Calculated properties

DFT-HSE06 gives tetragonal GaAlNAs (space group P$\bar{4}$m2, tetragonal) (lattice fixed to that of GaAlNP) a lowest optical phonon at the zone centre (negative if imaginary) of 73.32 cm⁻¹.
DFT-PBEsol gives monoclinic Rb$_{2}$Li$_{2}$ThO$_{4}$ (space group C2/m, monoclinic) (biaxial ε$_{∥}$ = +0.75%, (010) plane) a volume of 16.1 Å³ per atom.
N12 gives tetragonal VGeP (space group P4/nmm, tetragonal) a density of states within about 0.2 eV of the Fermi level of 0.281 states/eV per atom.
DFT-r2SCAN gives monoclinic Cu$_{2}$CoIrS$_{4}$ (space group Pm, monoclinic) a highest zone-centre vibration of the computed cell of 443.4 cm⁻¹ and an energy of mixing from CuIrS2 and CuCoS2 in the P21/m structure of 9.669 meV/atom.
DFT-PBEsol gives trigonal InGa$_{3}$P$_{3}$As (space group P3m1, trigonal) a calculated band gap of 0.64 eV.
DFT-PBEsol predicts that Cs2Na2PoTe (space group Imma) has a hole mass (harmonic mean over directions) of 0.786 m_e, a shear modulus (Hill average) of 7.33 GPa, a Young's modulus (Hill average) of 18.98 GPa, a highest zone-centre vibration of the computed cell of 173.8 cm⁻¹, an energy of mixing from CsNaPo and CsNaTe in the P4/nmm structure of 1.554 meV/atom and a Poisson's ratio (Hill average) of 0.295.
DFT-r2SCAN gives InAl2PAs2 (space group Imm2) (at 1 GPa) a volume of 23.4 Å³ per atom.
DFT-HSE06 predicts that tetragonal IrRhIn$_{2}$ (space group P4/mmm, tetragonal) has a density of states within about 0.2 eV of the Fermi level of 0.362 states/eV per atom and a mean Fermi velocity of 5.519 10⁵ m/s.
rVV10 gives L12 Pt3Ag (space group Pm-3m) (+0.8% uniaxial strain along [001]) (remark: doubtful) a density of states within about 0.2 eV of the Fermi level of 1.003 states/eV per atom.
DD-r2SCANH gives monoclinic KNaCu$_{2}$Te$_{2}$ (space group C2/m, monoclinic) a calculated band gap of 1.87 eV.
DFT-r2SCAN gives monoclinic BaSr$_{2}$Zn$_{3}$O$_{6}$ (space group C2, monoclinic) (external pressure of 1.5 GPa) a longest distance from Zn to its first shell of neighbours of 2.018 Å and a change in volume of -1.493 %.
OFR2 gives monoclinic Na$_{3}$CrMo$_{2}$O$_{6}$ (space group C2/m, monoclinic) (remark: not the ground state) a magnetic moment of 0.25 μB per atom.
r2SCAN+D3(BJ) predicts that CsMgAgO2 (space group Cmme) has a hole mass (harmonic mean over directions) of 0.694 m_e.
DFT-r2SCAN predicts that tetragonal Si$_{2}$CGe (space group P$\bar{4}$m2, tetragonal) (external pressure of 7.5 GPa) has a density of states within about 0.2 eV of the Fermi level of 0.152 states/eV per atom, a mean Fermi velocity of 4.808 10⁵ m/s, a Drude plasma energy (mean over directions) of 2.620 eV, a Drude plasma energy (in the basal plane) of 2.782 eV, a Drude plasma energy (along c) of 2.261 eV and a resistivity times mean free path, ρλ (mean over directions) of 40.30 10⁻¹⁶ Ω m².
MACE-MPA-0+D3(BJ) (machine-learned potential) predicts that BeZn3S4 (space group P-43m) has a longitudinal speed of sound in a polycrystal of 5.975 km/s, a transverse speed of sound in a polycrystal of 3.164 km/s and an elastic Debye temperature of 401.7 K.
DFT (LDA) predicts that InAlO3 (space group R3m) (+1.5% uniaxial strain along [11-20], other dimensions held) has a calculated band gap of 2.05 eV.
vdW-DF2 gives CsRbLi2S2 (space group P4mm) a formation energy of -1.42 eV per atom.
DFT-PBEsol gives orthorhombic Hf$_{2}$TiGeO$_{8}$ (space group Cmmm, orthorhombic) a volume of 11.1 Å³ per atom.
DFT-r2SCAN predicts that tetragonal Mg$_{5}$ZnO$_{6}$ (space group P4/mmm, tetragonal) (biaxial ε$_{∥}$ = +2%, (001) plane) has an energy relative to the unstrained cell of 6.967 meV/atom and a mean in-plane stress, positive in tension of 5.946 GPa.
DFT-PBEsol predicts that monoclinic Cs$_{2}$NaLiZn$_{2}$O$_{4}$ (space group Cm, monoclinic) has a volume of 16.1 Å³ per atom.
r2SCAN+rVV10 gives 1T-HfS$_{2}$ (space group P$\bar{3}$m1, trigonal) (biaxial ε$_{∥}$ = +0.75%, (0001) plane) a volume of 22.5 Å³ per atom.
DFT-HSE06 predicts that triclinic Na$_{5}$LiCl$_{3}$Br$_{3}$ (space group P1, triclinic) has a highest zone-centre vibration of the computed cell of 304.8 cm⁻¹ and an energy of mixing from Li2ClBr and Na2ClBr in the P-4m2 structure of 3.522 meV/atom.
DFT-PBEsol gives tetragonal ordered Mg$_{0.5}$Zn$_{0.5}$O (space group P4/nmm, tetragonal) (remark: without LO-TO splitting) a highest zone-center phonon of 566 cm⁻¹.
r2SCAN+D3(BJ)-ATM gives C11b MoGe$_{2}$ a volume of 14.9 Å³ per atom. Experiment gives MoGe2 (Pnma) a volume of 15.65 Å³/atom (diffraction).